When HfPt2Se5Te in P3m1 is calculated with HSE06 (remark: doubtful: the average over energy may be far from the value at the Fermi level itself, and can even change the other way), the electronic density of states near the Fermi level (within about 0.2 eV) is 0.055 states/eV per atom.

When NaReF6 in Fm-3m is calculated with SevenNet-0 (machine-learned potential), the lowest Γ-point phonon frequency excluding acoustic modes (imaginary reported as negative) is 27.93 cm⁻¹.

We ran HSE12s on Co4RhNiAl6 in Imm2 (uniaxially strained by +0.5% along [001]) and found that its electronic density of states near the Fermi level (within about 0.4 eV) is 0.285 states/eV per atom, its spin polarisation in the vicinity of the Fermi level is -20.80 % and its largest atomic spin magnetic moment is 1.632 μ_B.

When MoRu2B4 in Immm is calculated with PBEsol, the electronic density of states near the Fermi level (within about 0.2 eV) is 0.471 states/eV per atom.

When FeCoNi2 in I4/mmm (-1.2% biaxial strain parallel to (001)) is calculated with r²SCAN, the lattice strain Δd/d_0 of the (001) planes is 1.107 %.

When C2N2Te3 in Pnma is calculated with rVV10, the conduction-band effective mass is 0.64 m₀.

We ran r²SCAN+rVV10 on ZnWSe4 in C2/c and found that its crystal density is 6.248 g/cm3, its average distance from each atom to its closest neighbor is 2.410 Å, its lattice constant a is 7.737 Å, its cell length b is 17.26 Å, its lattice parameter c is 5.841 Å and its cell angle beta (conventional cell) is 129.6 deg.

When palmierite-type Ba3P2O8 is calculated with PBEsol (remark: doubtful: two programs disagree under PBEsol), the hole eff. mass (directional harmonic avg.) is 1.964 m₀.

When AuSbTe2 in Cmmm is calculated with LDA, the electronic density of states near the Fermi level (within about 0.2 eV) is 0.478 states/eV per atom.

When RbZnCoH6 in P312 is calculated with LDA (remark: without LO-TO splitting), the top zone-centre optical mode is 1956 cm⁻¹.

We ran PBEsol on BaBiF6 in R-3m and found that its V/N is 16.1 Å3/atom.

We ran PBEsol on ordered Mg0.25Cd0.25Zn0.5S in R3m (+1.5% biaxial strain parallel to (0001)) and found that its V/N is 21.8 Å3/atom.

We ran TPSSh on YSc4GaN6 in P3m1 and found that its calculated minimum direct band gap is 1.853 eV.

We ran HSE06 on SrB2S4 in R-3 (+3% biaxial strain parallel to (0001), zero out-of-plane strain) and found that its calculated minimum direct band gap is 4.089 eV, its hole eff. mass (directional harmonic avg.) is 1.938 m₀, its strain energy E_s is 11.86 meV per atom and its average in-plane stress (tensile positive) is 2.581 GPa.

When Na2PdCl6 in R-3 is calculated with PBEsol+DMFT, the highest long-lived on-site d-electron moment in the paramagnetic (PM) phase is 0.033 μ_B and the largest instantaneous d-electron local moment is 1.069 μ_B.

We ran r²SCAN on Al4CO4 in Cmc21 and found that its lattice constant a is 5.735 Å, its cell length b is 8.533 Å, its lattice parameter c is 9.090 Å, its crystal density is 2.746 g/cm3, its average distance from each atom to its closest neighbor is 1.799 Å and its minimum first-shell distance around C is 1.896 Å. In experiments on Al4CO4 (Cmc21), a = 5.76, b = 8.537, c = 9.121 Å (diffraction, on the paper's own axes).

When FePt2Zn in P4/mmm is calculated with PBEsol+DMFT, the highest long-lived on-site d-electron moment in the paramagnetic (PM) phase is 2.708 μ_B and the largest instantaneous d-electron local moment is 2.891 μ_B.

We ran PET-OMat-S (machine-learned potential) on Bi2AsSeCl in I-4m2 and found that its formation energy per atom is -0.01 eV atom⁻¹.

We ran LDA on Sc2MnMoO6 in R3 (remark: doubtful: the run may have ended in a false, metastable or unconverged electronic or spin state) and found that its electronic density of states near the Fermi level (within about 0.2 eV) is 0.763 states/eV per atom, its spin polarisation in the vicinity of the Fermi level is 5.46 % and its largest atomic spin magnetic moment is 4.072 μ_B.

When L12 Ni3In is calculated with PBEsol, the V/N is 12.5 Å3/atom.

We ran r²SCAN on ZrSeS in P-4m2 and found that its V/N is 25.3 Å3/atom.

We ran HSE06+D3(BJ) on ordered TiS0.5Se1.25Te0.25 in P3m1 (remark: doubtful: it includes the strain energy of another functional's geometry) and found that its formation energy per atom is -1.28 eV atom⁻¹.

When ordered AlP0.4As0.6 in I-4m2 (under 4 GPa) is calculated with RS-DDH, the spectral reflectance at 589 nm is 23.69 %, the index of refraction n for 589 nm light is 2.896, the absorption index k at 589 nm is 0.000, the index of refraction n for 193 nm light is 2.161 and the absorption index k at 193 nm is 3.140.

We ran PBEsol on RhNiP in P4/nmm and found that its formation energy per atom is -0.74 eV atom⁻¹.

We ran r²SCAN on Rb3TaSe4 in I-43m and found that its conduction-band effective mass is 0.93 m₀.

When Co3Al2 in R-3m (uniaxially strained by +1.6% along [0001], zero transverse strain) is calculated with EAM (force field), the strain energy E_s is 1.830 meV per atom and the uniaxial stress σ (positive in tension) is 2.597 GPa.

We ran HSE06 on NiTlSe in C2/m (remark: doubtful: it relaxed to a cell whose proportions differ from the given one's by over 8%) and found that its electronic density of states near the Fermi level (within about 0.2 eV) is 0.117 states/eV per atom.

When YSc2AlN4 in C2/m is calculated with PET-OMat-S (machine-learned potential), the formation energy per atom is -1.59 eV atom⁻¹.

When ordered Hg0.2Cd0.8S0.4Te0.6 in R3m is calculated with PET-OMAD-S (machine-learned potential), the formation energy per atom is -0.38 eV atom⁻¹.

We ran r²SCAN on NiNbGe2 in P4/nmm (ferromagnetic (001) sheets with alternating magnetization) and found that its calculated electronic band gap is 0.00 eV.

When Ca4Al4P4CN3 in I4mm (on the lattice of Ca4Fe4P4CN3) is calculated with PBEsol, the electronic density of states near the Fermi level (within about 0.4 eV) is 0.303 states/eV per atom.

When hexagonal La2O2S in P-3m1 is calculated with MACE-MPA-0 (machine-learned potential) (remark: without LO-TO splitting), the top zone-centre optical mode is 374 cm⁻¹.